Computed values

DFT (r2SCAN) gives the barium aluminum niobium oxide Ba2AlNbO6 (Fm-3m, #225) (remark: the crystal is unstable) an energy release (−ΔE) for reaction with water ice of 0.87 eV per molecule.
hybrid DFT (HSE06) predicts that SrMg2N2 (P-3m1) has a theoretical Eg^dir of 2.95 eV and a mass density of 3.83 g/cm³.
r2SCAN+U predicts that NiVSi2O7 (P1, #1) has a largest site-resolved magnetic moment of 1.71 μ_B, a magnetisation μ0M of 0.00 T and an energy change from FM to the most stable non-FM ordering of -2 meV per magnetic atom.
r2SCAN+rVV10 gives the sodium tungsten nickel arsenide Na6WNiAs4 (I222, #23) an enthalpy of formation of -0.42 eV atom⁻¹.
Boltzmann equation in r2SCAN gives alpha-LiAlO2 (R-3m) (temperature: 300) a κl,avg at T = 300 K (r²SCAN) of 24.0 W/mK, a r2SCAN BTE phonon thermal conductivity κph in the direction of poorest heat conduction at 300 K of 10.86 W/mK, a ratio of maximum to minimum directional lattice thermal conductivity at 300 K from the Boltzmann transport equation with the r2SCAN functional of 2.82, a mean ratio of phonon line width to phonon frequency at 300 K (DFT-BTE, r2SCAN) of 1.40 % and an off-diagonal share of the lattice thermal conductivity at 300 K from r2SCAN Boltzmann transport of 2.00 %. In the lab, LiAlO2 (P41212) shows a thermal conductivity of 13.5 W/(m K) (300 K, experimental value quoted from Ortiz et al.).
HSE06 with spin-orbit coupling where it matters, averaged at 300 K, over all directions gives the barium magnesium cadmium arsenide Ba3MgCd5As6 (I-4m2, #119) (carriers: both) a HSE06 mean hole effective mass mh* of 0.20 mₑ.
r2SCAN+rVV10 gives Cs6PdH2 (P-3m1) a bulk modulus K of 3 GPa.
the bands' velocities (r2SCAN, with PBEsol's spin-orbit correction) gives ThB2C (Pmma, #51) (spin-orbit: if heavy) a Drude plasma frequency calculated with r2SCAN of 3.71 eV.
r2SCAN+rVV10 predicts that Rb2Tl2HgMn5Te8 (P21212) has an average volume per atom of 31.9 Å^3/atom.
DFT (r2SCAN) predicts that a (010) slab of paracostibite (CoSbS) (no spin) has a surface formation energy of 0.89 J/m^2.
r2SCAN+rVV10 gives the LiGaGe2Si5As2(001) surface (P2_1/m, #11) a surface formation energy of 0.39 J/m^2.
DFT (r2SCAN) predicts that CdCl2-type NiO2 has an average volume per atom of 10.3 Å^3/atom.
DFT (r2SCAN) gives α2-Ti3Al an average volume per atom of 16.6 Å^3/atom. Measurements on Ti3Al (P63/mmc) find a volume of 16.72 Å³/atom (300 K, diffraction).
hybrid DFT (HSE06) predicts that BaSr2Ge3O9 (P-1, #2) has a κL along the highest-κL direction (BTE, HSE06, 300 K) of 1.60 W/mK.
phonons alone in r2SCAN, at 300 K gives Sc9Mg3O2 (P-3m1) a r2SCAN electron mean free path at 300 K, including any spin-orbit correction of 3.3 nm and a ρph(300 K) from r2SCAN with any SOC correction of 81.99 μΩ-cm.
Boltzmann equation in r2SCAN+U predicts that the magnesium manganese oxide Mg4MnO5 (I4/m, #87) has a coherence fraction κC/κL at 300 K (r2SCAN+U, BTE) of 3.19 % and a mean phonon Γ/ω at 300 K (r2SCAN+U BTE) of 1.18 %.